Computed values

## C3S2 (Cmce, #64), at 0.5 GPa
HSE06+D3 results
remark: without LO-TO splitting
maximum zone-center phonon frequency (no LO-TO splitting): 2233 cm^-1

## Li2H6PtO6 (P-3, #147)
rVV10 results
remark: without LO-TO splitting
maximum zone-center phonon frequency (no LO-TO splitting): 3400 cm^-1

## K5AuO2Te (P4/mmm, #123)
HSE03+SOC results
remark: without LO-TO splitting
maximum zone-center phonon frequency (no LO-TO splitting): 601 cm^-1

## ScRh2Si2 (I4/mmm)
vdW-DF2 results
remark: without LO-TO splitting
maximum zone-center phonon frequency (no LO-TO splitting): 467 cm^-1

## B4 MgS, started as wurtzite
DFT (PBEsol) results
remark: without LO-TO splitting
maximum zone-center phonon frequency (no LO-TO splitting): 339 cm^-1
lab value: MgS (Fm-3m): highest zone-centre phonon = 240 cm⁻¹ (infrared spectroscopy)

## AgCu2AsSe4 (I-42m, #121)
PET-MAD-S 1.6 (machine-learned potential) results
remark: without LO-TO splitting
maximum zone-center phonon frequency (no LO-TO splitting): 229 cm^-1

## CsRbTeSe (P3m1, #156)
PET-OMAD-S (machine-learned potential) results
remark: without LO-TO splitting
maximum zone-center phonon frequency (no LO-TO splitting): 198 cm^-1

## intermetallic Ta5V (Cmmm, #65), +2.25% biaxial strain in the (010) plane
DFT (PBEsol) results
remark: without LO-TO splitting
maximum zone-center phonon frequency (no LO-TO splitting): 211 cm^-1

## gold iridium sulfide AuIrS2 (R-3m, #166)
DFT (PBEsol) results
remark: without LO-TO splitting
maximum zone-center phonon frequency (no LO-TO splitting): 462 cm^-1

## B2NP (P-4m2, #115)
PET-OMat-S (machine-learned potential) results
remark: without LO-TO splitting
maximum zone-center phonon frequency (no LO-TO splitting): 907 cm^-1

## Sn2CN4 (Aea2, #41), +1.2% uniaxial strain along [001]
DFT (r2SCAN) results
remark: without LO-TO splitting
maximum zone-center phonon frequency (no LO-TO splitting): 2183 cm^-1

## titanium zinc chloride Ti2ZnCl4 (C2/m, #12), at 2 GPa
rVV10 results
remark: doubtful: the k-mesh, or the interpolation on it, may be too coarse; without LO-TO splitting
maximum zone-center phonon frequency (no LO-TO splitting): 383 cm^-1